## LaSeO (I4/mmm), in the LaSO lattice
HSE06 results
computed band gap: 2.39 eV

## CuZnLaCa (P3m1)
vdW-DF-C09 results
computed band gap: 0.00 eV

## MgSc2SiN4 (I-42m)
HSE06 results
computed band gap: 3.65 eV

## Sr2Na2AsPO8 (Amm2)
HSE06 results
computed band gap: 5.52 eV

## CoPtSi (F-43m), in the PtPdSi lattice
LDA results
computed band gap: 0.00 eV

## Ga₄B₂N₄AsP (Cm)
HSE06 results
computed band gap: 1.84 eV

## HfRb₂Cl₂I₄ (C2/m)
HSEsol results
computed band gap: 3.26 eV

## Pt₃Ag₂La (Cmmm), in the LaRh₂Pt₃ lattice
BEEF-vdW results
computed band gap: 0.00 eV

## ordered Cd₀.₄Zn₀.₆O (R3m)
r2SCAN results
computed band gap: 0.21 eV
measured: Cd0.4Zn0.6O (alloy, wurtzite, P63mc): optical gap 2.95 eV (direct, electrodeposited polycrystalline film, optical transmission)

## PtTe (R-3m), -2.4% uniaxial strain parallel to [1-100]
N12-SX results
computed band gap: 0.00 eV
measured: unstrained PtTe (R-3m): band gap 0 eV (a metal, no gap)

## trilithium niobate (I4/mmm), at 3 GPa
HSE06 results
computed band gap: 2.58 eV

## Ir4Cu3 (R3)
HSE12 results
computed band gap: 0.00 eV

## Ca5B3O9F (Cm), at 8 GPa
DD-RSH-CAM results
computed band gap: 8.79 eV

## cristobalite-type AlPO4 (I-4)
PBEsol results
computed band gap: 5.77 eV
measured: AlPO4 (phase not stated): optical gap 8.1 eV

## Ni₂TaSi₂ (Fmmm)
LDA results
computed band gap: 0.00 eV

## Ru₂ZrSi (Fm-3m), uniaxial ε_[001] = -3%, ε_⊥ = 0
mBJ results
remark: doubtful: the gap is so narrow that the bands may be crossed or inverted
computed band gap: 0.09 eV

## Au₂Ca₄SbP (P2/m), in the Ca₄Au₂AsP lattice
HISS results
computed band gap: 0.00 eV

## ZrAl₂N₂ (R-3m)
rVV10 results
computed band gap: 0.00 eV

## ordered Hf₀.₅Zr₀.₅O₂ (P-4m2), sheared by +4.5% between the [001] and [110] axes
HSE06 results
computed band gap: 5.99 eV

## MgCuPtZn3 (Amm2)
HSEsol results
computed band gap: 0.00 eV

## Mo₂Hf₃TiC₃ (P3m1)
PBEsol results
computed band gap: 0.00 eV

## SrBa2PbTeSe3 (Pm)
HSE06 results
computed band gap: 2.80 eV

## W₃FeV₄ (Im-3m), sheared by +1.8% between the [110] and [001] axes
r2SCAN results
computed band gap: 0.00 eV

## Mg2SiO4 (Fd-3m)
CAM-B3LYP results
computed band gap: 10.44 eV
measured: Mg2SiO4 (forsterite, Pnma): optical gap 7.5 eV (single crystal, onset of absorption, possibly excitonic, band gap may be higher, optical transmission)